DFT-r2SCAN gives Na2CdZn3AlGaS8 in P1, triclinic a vt (polycrystal) of 2.484 km/s and a Debye temperature derived from elastic moduli of 296.4 K.
DFT-HSE06 predicts that HfSe in P6_3/mmc, hexagonal (remark: doubtful) has a DOS within ~0.2 eV of EF of 0.197 states/eV per atom and a Fermi-surface average of vF of 6.192 10⁵ m/s.
PET-OMat-S (machine-learned potential) predicts that TaAg2 in Cmcm, orthorhombic has a volume per atom of 18 Å^3/atom.
DFT-PBEsol predicts that Al2Te3 in Cm has a volume per atom of 31 Å^3/atom.
DFT-PBEsol gives ScZrP2 in I4_1/amd, tetragonal a ρ(300 K) of 20 μΩ-cm.
DFT (LDA) gives CdPbSe2 in Pmc2_1, orthorhombic a heat of formation of -0.4 eV atom⁻¹.
r2SCAN+rVV10 predicts that BaSrCaFeS6 in F-43m, cubic has a DOS within ~0.2 eV of EF of 0.502 states/eV per atom, a spin polarization around the Fermi energy of -35.37 % and a largest atomic spin magnetic moment of 2.582 μB.
MS-B86bl gives Au2B in P6_3/mmc, hexagonal a DOS within ~0.2 eV of EF of 0.316 states/eV per atom.
DFT-HSE06 predicts that RaAu2Br6 in Immm (on the lattice of RaAu2Cl6) has a theoretical band gap of 0.0 eV.
DD-RSH-CAM predicts that CdIn2SiN4 in I-42m, tetragonal (at 10 GPa) has a theoretical minimum direct band gap of 2.550 eV.
r2SCAN+rVV10 predicts that Co2C in Pnnm, orthorhombic (-1.2% uniaxial strain along [100]) has a volume per atom of 9 Å^3/atom. Measurements on unstrained Co2C (Pnnm) find a volume of 9.38 Å³/atom (diffraction).
r2SCAN+D4 gives CaIn2O4 in Cmcm, orthorhombic (remark: without LO-TO splitting) a highest Γ-point phonon frequency of 639 cm-1.
DFT-r2SCAN predicts that MgCd2Te3 in Cmc21 (-0.75% uniaxial strain along [001]) (remark: without LO-TO splitting) has a highest Γ-point phonon frequency of 250 cm-1.
DFT-r2SCAN predicts that SrCaO2 in R-3m (remark: without LO-TO splitting) has a highest Γ-point phonon frequency of 457 cm-1.
DFT-r2SCAN gives TiVTa6 in P4/mmm, tetragonal a theoretical density of 14.15 g cm⁻³, an average nearest-neighbour interatomic distance of 2.809 Å, a unit cell dimension a of 4.599 Å, a unit-cell parameter c of 6.570 Å and an average distance from the Ta site to its 8 nearest neighbors of 2.826 Å.
DFT-PBEsol gives ScAl3Ir4 in Im-3m, cubic a theoretical density of 13.23 g cm⁻³, an average nearest-neighbour interatomic distance of 2.632 Å, a unit cell dimension a of 6.079 Å, an average nearest-neighbor distance around Sc (CN = 8) of 2.632 Å and an average nearest-neighbor distance around Al (CN = 8) of 2.632 Å.